First-principles data

magnesium scandium tungsten oxide (Mg2ScWO6) (No. 146) / r²SCAN / unit-cell edge length a: 5.180 Å / unit-cell edge length c: 14.04 Å / calculated density: 5.700 g cm⁻³ / mean nearest-neighbour (NN) spacing: 1.991 Å / avg. distance from O to its 4 NNs: 2.081 Å
B2 ScZn (Pm-3m) / HSE06 (remark: doubtful: it includes the strain energy of another functional's geometry) / ΔH_f: -0.40 eV per atom [lab value: formation enthalpy = -83 kJ/mol (298 K, high-temperature direct synthesis calorimetry)]
V-Cr-Mo compound V10CrMo (No. 12) / r2SCAN+rVV10 / volume per atom: 13.2 A^3/atom
vacancy-ordered double perovskite Cs2SnBr6 (Fm-3m) / r2SCAN+rVV10 / calculated VBM–CBM gap: 1.76 eV
potassium strontium rhodium fluoride (KSrRhF6) (No. 149), +1% biaxial strain in the (11-20) plane / r²SCAN / unit-cell edge length a: 5.870 Å / unit-cell edge length c: 5.095 Å / calculated density: 3.795 g cm⁻³ / mean nearest-neighbour (NN) spacing: 2.105 Å / minimum distance from K to its nearest neighbors: 2.509 Å / longest center-to-vertex distance in the K coordination polyhedron: 2.516 Å
Hf-Ru-Cu compound Hf2RuCu (No. 123) / PBEsol / bulk elastic modulus: 170 GPa
PNO (Cc) / PBEsol / min. optical phonon freq. at Γ (imag. as negative): 210.3 cm-1
chromium niobium hafnium nitride (CrNbHfN3) (No. 44) / PET-OMat-S (machine-learned potential) / maximum zone-centre phonon frequency ω_max of the modelled cell: 613.3 cm-1